Simulation summary

O8 P2 Zn3 (C2/c)
functional: DFT-PBE
volume per atom: 13.7 Å3/atom
experimental value: volume 12.80 Å³/atom (diffraction)

yttrium borate (Pnma), at a pressure of 3 GPa
functional: LDA+U
volume per atom: 10.0 Å3/atom
experimental value: YBO3 (Cmcm) at ambient pressure: volume 10.89 Å³/atom (diffraction)

Hf2Ni2Al (P4/mbm), -0.8% biaxial strain in the (001) plane
functional: PET-MAD-S 1.6 (machine-learned potential)
volume per atom: 15.7 Å3/atom

molybdenum phosphide (P63/mmc)
functional: DFT-PBEsol
volume per atom: 14.1 Å3/atom
experimental value: MoP (P-6m2): volume 14.35 Å³/atom (diffraction)